Au4AgPd (C2/m, monoclinic) by LDA => DOS within ~0.2 eV of EF 0.321 states/eV per atom
Pd7Cu (Fm-3m, cubic) by PBEsol+SOC => DOS within ~0.2 eV of EF 1.603 states/eV per atom
Heusler MnCo2Ge, +0.8% (001) biaxial strain by PBEsol => DOS within ~0.2 eV of EF 0.320 states/eV per atom, avg. Fermi velocity vF 5.035 10⁵ m/s, spin polarization near EF 96.54 %, largest on-site spin moment 3.001 μB, E_strain 1.202 meV atom⁻¹, average in-plane stress (tensile positive) 2.161 GPa; vs measured: unstrained MnCo2Ge (Fm-3m): ordered moment = 3.25 μB (for Mn, XMCD)
CsHgBr3 (Pm-3m, cubic) by TPSS => DOS within ~0.2 eV of EF 0.169 states/eV per atom
MoRu3Ni2 (Amm2, orthorhombic), +1% strain applied along the [100] axis by HISS (remark: doubtful: the k-mesh, or the interpolation on it, may be too coarse) => DOS within ~0.2 eV of EF 0.657 states/eV per atom
Mn2AlB2 MAB phase (Cmmm), +1.2% biaxial strain in the (100) plane by optB88-vdW => DOS within ~0.2 eV of EF 0.524 states/eV per atom, spin polarization near EF 33.15 %, largest on-site spin moment 0.430 μB; vs measured: unstrained Mn2AlB2 (Cmmm): ordered moment = 0.71 μB (for Mn, 1.6 K, neutron powder diffraction)
Pd6NiBi (P4/mmm, tetragonal), -2% strain applied along the [001] axis by PBEsol => DOS within ~0.2 eV of EF 1.402 states/eV per atom, spin polarization near EF -40.12 %, largest on-site spin moment 0.655 μB, spin-orbit-induced magnetic anisotropy energy (positive for an easy axis) -0.071 meV atom⁻¹, magnetocrystalline anisotropy energy density (positive for an easy axis) -0.751 MJ/m³, orbital magnetic moment of the most magnetic element 0.089 μB
Nb3Mo3PbGe (R3, rhombohedral) by HSE06 => DOS within ~0.2 eV of EF 0.328 states/eV per atom
TiNbSn2As2 (P4mm, tetragonal) by LDA => DOS within ~0.2 eV of EF 0.336 states/eV per atom
SrNi2SiGe (I4mm) by HSE06 => DOS within ~0.2 eV of EF 0.415 states/eV per atom, VRH shear modulus G 41.53 GPa, VRH Young's modulus 102.4 GPa, elastic constant C11 179.2 GPa, elastic constant C12 13.24 GPa, elastic constant C13 34.92 GPa
V5Si (Cmmm, orthorhombic), +2% (001) biaxial strain, out-of-plane dimension fixed by r²SCAN => DOS within ~0.2 eV of EF 0.835 states/eV per atom, E_strain 13.65 meV atom⁻¹, average in-plane stress (tensile positive) 8.386 GPa
MgPd5Sn (P4/mmm, tetragonal) by AM05 => DOS within ~0.2 eV of EF 0.608 states/eV per atom
ordered ZrS0.5Te1.5 (Pm, monoclinic) by vdW-DF => DOS within ~0.2 eV of EF 0.188 states/eV per atom
AlSb (P63/mmc, hexagonal) by vdW-DF2 => DOS within ~0.2 eV of EF 0.529 states/eV per atom, avg. Fermi velocity vF 7.258 10⁵ m/s
Zr2NiGeSi (C2/m), -2.4% biaxial strain in the (001) plane by PBEsol => DOS within ~0.2 eV of EF 0.543 states/eV per atom, E_strain 17.51 meV atom⁻¹, average in-plane stress (tensile positive) -7.787 GPa
Ru2CoAgAl6 (Amm2, orthorhombic) by LDA => DOS within ~0.2 eV of EF 0.364 states/eV per atom